Compound  Space group  Case  Method  Remark  Result  experiment
MnCa₂O₃  Immm  -  r2SCAN+rVV10  -  near-Fermi-level density of states (DOS, window half-width ≈ 0.2 eV) 0.119 states/eV per atom; spin polarisation near the Fermi level 3.24 %; maximum local spin moment 3.077 μB  -
BiIn₄Sb₃  I4mm  -  rVV10  -  cell parameter a 6.984 angstrom; c-axis lattice parameter 10.11 angstrom; crystal density 6.958 g/cc; average nearest-neighbor distance 3.083 angstrom  -
CuPd₂Y₃  P4/mmm  -  SG4  -  volume 20.6 Å³ per atom  -
double perovskite barium zinc tungstate  -  -  DFT-PBEsol  -  ε_s 33.0  static permittivity = 29.1 (ceramic, at 6.8 GHz, sintered at 1330 C)
ZnBeI₃Br  P1  -  r2SCAN+D3(BJ)  -  volume 35.0 Å³ per atom  -
Zn₂La₃  Immm  -  PET-OMat-S (machine-learned potential)  without LO-TO splitting  highest Γ-point phonon frequency 150 cm-1  -
HgNa₂Rb₂As₂  R3̄m  -  LAK  -  volume 36.4 Å³ per atom  -
Cu₂ScYSi₂  Imm2  -  DFT-r2SCAN  doubtful: the cell and its end members may not have kept one structure  energy relative to the composition-weighted average of YCuSi and ScCuSi in their P63/mmc forms 25.61 meV/atom  -
AlCuZr  P6₃/mmc  -  DFT-r2SCAN  -  formation energy from the elements -0.41 eV atom⁻¹  -
Ca₂SrSi  P4/mmm  -  DFT-HSE06  without LO-TO splitting  highest Γ-point phonon frequency 211 cm-1  -
YAgMgCa  F4̄3m  -  DFT-r2SCAN  -  volume 26.3 Å³ per atom  -
HfPdAgSi2  I-4m2  on the lattice of HfPdCuSi2  r2SCAN-L  -  computed energy gap 0.00 eV  -
Ga₆PdLa  P4/mmm  -  SevenNet-l3i5 (machine-learned potential)  -  formation energy from the elements -0.53 eV atom⁻¹  -
GaPt₂Al  I4/mmm  -  MS2  -  near-Fermi-level density of states (DOS, window half-width ≈ 0.2 eV) 0.379 states/eV per atom; average Fermi velocity 8.870 10⁵ m/s  -
SnWNbP  Imm2  -  DFT-PBEsol  -  volume 17.4 Å³ per atom  -
Ta₂BaK₂O₇  I4/mmm  at 4 GPa  DFT-HSE06  -  cell parameter a 3.977 angstrom; c-axis lattice parameter 21.59 angstrom; crystal density 6.704 g/cc; average nearest-neighbor distance 2.126 angstrom; smallest first-neighbour distance of oxygen 1.831 angstrom; longest O–neighbour distance in the first coordination sphere 2.153 angstrom  -
K2NiF4-type dicalcium silicate  I4/mmm  -  DFT-PBEsol  -  lowest zone-centre optic mode frequency (negative when imaginary) 193.2 cm-1  -
AlInMgTe₄  I4̄  -1% uniaxial strain along [100]  DFT-r2SCAN  -  lowest zone-centre optic mode frequency (negative when imaginary) 55.76 cm-1; relative permittivity ε_r (electronic contribution, averaged over directions) 6.954; directionally averaged long-wavelength refractive index 2.637  -
Mg₄RbP₂As  P4/mmm  -  sX-LDA  -  computed energy gap 1.39 eV  -
NbTaHf  I4mm  -  DFT-HSE06  -  lowest zone-centre optic mode frequency (negative when imaginary) 104.9 cm-1  -
BaCd2AuZn  I4mm  -  HISS  -  near-Fermi-level density of states (DOS, window half-width ≈ 0.2 eV) 0.530 states/eV per atom  -
InSbS₄  P2/m  -1.5% uniaxial strain along [010]  optPBE-vdW  -  lowest zone-centre optic mode frequency (negative when imaginary) 67.15 cm-1  -
LiAgGa2Se4  I-42m  -  DFT-r2SCAN  -  computed min. direct gap 1.151 eV  Li0.5Ag0.5GaSe2 (alloy, I-42d): band gap = 2.2 eV
BaAu2B2  I4/mmm  -  MACE-MPA-0 (machine-learned potential)  without LO-TO splitting  highest Γ-point phonon frequency 338 cm-1  -